DFT results

PBE gives orthorhombic Fe2PrB6 (Immm, #71) (remark: 4f moments left out) a net spin moment of 0.00 μB/atom.

PBE predicts that hexagonal BeZr3B5 (P-62m, #189) has a net spin moment of 0.00 μB/atom.

r2SCAN gives TaW4Sb4 (I4/m) a net spin moment of 0.00 μB/atom.

r²SCAN+U predicts that tetragonal CrSr3O5 (I4cm, #108) (remark: the magnetic order is undecided) has a net spin moment of 0.00 μB/atom.

rev-vdW-DF2 predicts that tetragonal AgTi2H2 (I4/mmm, #139) has a net spin moment of 0.00 μB/atom.

r²SCAN+rVV10 predicts that cubic SnBa2 (Fm-3m, #225) has a net spin moment of 0.00 μB/atom.

PBE predicts that Heusler Ni2NbGa (Fm-3m) has a net spin moment of 0.00 μB/atom.

HSE06 gives orthorhombic ordered K0.5Li0.5BO2 (Pmn21, #31) a net spin moment of 0.00 μB/atom.

r²SCAN+U gives monoclinic Ti2F5 (C2/c, #15) a net spin moment of 0.43 μB/atom.

r2SCAN predicts that orthorhombic cesium dicyanamide (Imm2, #44) has a net spin moment of 0.00 μB/atom.

HSE06 gives K2TeO3 (P31m) a net spin moment of 0.00 μB/atom.

PBE predicts that monoclinic Zr2SiO6 (C2/c, #15) has a net spin moment of 0.00 μB/atom.

In experiments on Fe2P (hexagonal Fe2P type, P-62m), the saturation moment per atom is 0.9567 μB (magnetisation). PBE predicts that allabogdanite (diiron phosphide) has a net spin moment of 0.56 μB/atom.

r2SCAN gives ScNiGa (Pnma) a net spin moment of 0.00 μB/atom.

r2SCAN predicts that NaBa2Nb3O10 (Amm2) has a net spin moment of 0.00 μB/atom.

r2SCAN predicts that tetragonal W3K2O10 (I4/mmm, #139) has a net spin moment of 0.00 μB/atom.

rev-vdW-DF2 gives Hg4TeI2 (Fmm2) a net spin moment of 0.00 μB/atom.

r²SCAN+U gives monoclinic NiSr2PoO6 (P21/c, #14) a net spin moment of 0.00 μB/atom.

r2SCAN gives tetragonal Cu2LiF6 (P42/mnm, #136) a net spin moment of 0.00 μB/atom.

PBE predicts that Sb2O3 (P3221) has a net spin moment of 0.00 μB/atom.

r2SCAN predicts that cubic lutetium dihydride has a net spin moment of 0.00 μB/atom.

PBE predicts that trigonal EuBaCs2I6 (P3, #143) has a net spin moment of 0.70 μB/atom.

r²SCAN+U gives monoclinic FeAg2O3 (C2/m, #12) a net spin moment of 0.00 μB/atom.

HSEsol predicts that orthorhombic ordered KBr0.5Cl0.5 (Cmc21, #36) has a net spin moment of 0.00 μB/atom.

r²SCAN+rVV10 predicts that rhombohedral AuNa5As2 (R-3m, #166) has a net spin moment of 0.00 μB/atom.

r²SCANh gives cubic TiNa3CsS4 (P-43m, #215) a net spin moment of 0.00 μB/atom.

PBE predicts that monoclinic GeAs2O4F2 (C2/c, #15) has a net spin moment of 0.00 μB/atom.

r²SCAN+rVV10 predicts that TlReCl6 (P42/mmc) has a net spin moment of 0.25 μB/atom.

r2SCAN predicts that orthorhombic Re3KO2N4 (Amm2, #38) has a net spin moment of 0.00 μB/atom.

r2SCAN gives Ta12Mo2Ni5 (F222) a net spin moment of 0.08 μB/atom.

r²SCAN+D4 gives rhombohedral arsenic(III) fluoride (R3c, #161) a net spin moment of 0.00 μB/atom.

r²SCAN+rVV10 gives rhombohedral MnAgCl3 (R3c, #161) a net spin moment of 0.00 μB/atom.